Within MACE-MPA-0 (machine-learned potential), Fe5Ga7 (No. 107) is found to have a shear modulus (Hill average) of 42.97 GPa, a Young's modulus (Hill average) of 112.0 GPa, an elastic constant C11 of 137.4 GPa, an elastic constant C12 of 86.71 GPa, an elastic constant C13 of 67.64 GPa and an elastic constant C33 of 137.6 GPa.
MnFe3N4 (No. 38) was studied in RPA@r2SCAN, where its energy relative to the I-42m order equals -4.535 meV/atom.
PbMgSe2 (No. 38) (in the PbCdSe2 lattice) was studied in DFT-LDA, where its calculated smallest direct gap equals 0.896 eV.
Within r2SCAN meta-GGA, sphalerite zinc telluride (applied [110]–[001] shear of +1.2%) is found to have an electron effective mass of 0.11 electron masses. In the lab, unstrained ZnTe (F-43m) shows an electron mass of 0.13 m_e.
Within GAM, Cs2SiH6 (No. 225) (ε = +2% along [001], all other strain components zero) is found to have an electron effective mass of 0.46 electron masses.
FeRhPd2 (No. 123) (magnetic configuration: parallel) was studied in SCAN+rVV10, where its magnetic moment equals 1.23 μB per atom.
Pd3Pb4 (No. 166) was studied in SCAN, where its density of states within about 0.2 eV of the Fermi level equals 0.415 states/eV per atom.
Within HSE06 hybrid DFT, PdWS2Se2 (P-3m1) (remark: doubtful: it includes the strain energy of another functional's geometry) is found to have a formation energy of -0.21 eV per atom.
Within DFT (PBEsol), Al3Ni4 (No. 139) is found to have a density of states within about 0.2 eV of the Fermi level of 0.619 states/eV per atom.
Within HSE06 hybrid DFT, MnAu2Ag6 (No. 2) (ε = +2% along [100], all other strain components zero) is found to have a calculated band gap of 0.00 eV.
Zr2Au2C (R-3m) was studied in DFT (PBEsol), where its formation energy equals -0.62 eV per atom.
CuInF4 (No. 215) (at 4 GPa) was studied in r2SCAN meta-GGA, where its volume equals 15.7 Å³ per atom.
SnClI (Pnma) (+0.5% uniaxial strain along [010]) was studied in HSE06@PBE, where its calculated band gap equals 3.10 eV.
Within SCAN, La3RuPb (No. 221) (in the La3RuSn lattice) is found to have a density of states within about 0.2 eV of the Fermi level of 0.527 states/eV per atom.
Sc4GaSeS2 (No. 10) was studied in r2SCAN meta-GGA, where its bulk modulus equals 88 GPa.
Within RS-DDH, spinel zinc gallium oxide (No. 227) (ε = +1.6% along [001], all other strain components zero) is found to have a calculated band gap of 4.77 eV.
Ba2AlO4 (No. 139) was studied in HSE06 hybrid DFT, where its formation energy equals -2.50 eV per atom.
Co6PtPd (No. 123) (ε = +3.6% along [110], all other strain components zero) was studied in r2SCAN-L, where its magnetic moment equals 1.44 μB per atom.
MgCdZn2Te4 (No. 38) was studied in HSE06 hybrid DFT, where its calculated smallest direct gap equals 2.042 eV and its hole mass (harmonic mean over directions) equals 0.271 m_e.
Within HSE06+D3(BJ), C3H3IO2 (No. 64) is found to have a calculated band gap of 3.77 eV.
Within MEAM (force field), FePd (iron palladium) (No. 166) (remark: without LO-TO splitting) is found to have a highest zone-center phonon of 172 cm⁻¹.
SrSc2TiO6 (No. 123) was studied in r2SCAN meta-GGA, where its hole mass (harmonic mean over directions) equals 0.777 m_e.
Within r2SCAN meta-GGA, Sc4Sb3Se (No. 65) is found to have a density of states within about 0.2 eV of the Fermi level of 0.297 states/eV per atom.
Mn5Ga2Sn (No. 119) was studied in HSE06 hybrid DFT (remark: not the ground state), where its formation energy equals -0.03 eV per atom.